At the RPBE level, a (100)-oriented film of Al2O3 (≈12 Å thick, Al → Ga substitution at the outermost Al sites) shows a valence band maximum below the vacuum level of 7.0 eV.

At the r2SCAN level, a neutral oxygen interstitial in monoclinic Mn5O8 (C2/m, monoclinic) (26-site supercell, μ_Mn at the Mn-rich limit) (remark: doubtful: it includes the strain energy of another functional's geometry) shows a formation enthalpy of 5.4 eV.

According to HSE06@PBE, an ultrathin sheet of rhombohedral ordered GaSe0.5S0.5 (R3m, rhombohedral) (3-layer) (remark: doubtful) has a valence band maximum below the vacuum level of 5.5 eV.

At the vdW-DF2 level, the neutral gallium vacancy (4-fold site) in inverse spinel MgGa2O4 (Imma, orthorhombic) (28-site supercell) shows a total spin moment m_s of the cell of 3 μB and a maximum atom-resolved spin moment of 0.641 μB.

According to PBEsol, a neutral H interstitial in Sn4GeSi7 (Pm) (24-atom cell, from the pure elements) has a formation enthalpy of 1.0 eV.

According to AM05, the (010) orthorhombic NbMo surface (Cmmm, orthorhombic) (9.2 Å thick layer) has a work function Φ of 4.1 eV.

According to PBE, the (0001) surface of K3P (P63/mmc) (20.3 Å film) has a valence band maximum below the vacuum level of 2.1 eV.

At the PET-OMat-S (machine-learned potential) level, the (0001) hcp Ru surface (4.3 Å thick layer) shows a surface energy γ of 2.4 J m⁻².

At the PBE level, the neutral carbon vacancy in trigonal K2PdC2 (P-3m1, trigonal) (30 atoms per supercell, pure elements as reference) shows a formation enthalpy of 4.0 eV.

According to LDA, the (11-20) trigonal ordered ZnS0.75Se0.25 surface (P3m1, trigonal) (3.8 Å thick layer) has an electron affinity χ of 3.4 eV.

According to PBE+D3(BJ), trigonal ordered GaTe0.5Se0.5 (P3m1, trigonal) has a computed largest energy gap near the Fermi level of 0.314 eV and a computed energy of the lowest unoccupied state relative to the highest occupied state of 0.314 eV. In the lab, GaTe0.5Se0.5 (alloy, monoclinic, C2/m) shows a band gap of 1.8 eV (nanostructure, photoluminescence).

At the PET-OMAD-S+D3(BJ) (machine-learned potential) level, an ultrathin sheet of orthorhombic ordered W0.5Mo0.5Se2 (Pmma, orthorhombic) (1L) shows a cleaving energy of 0.9 J m⁻².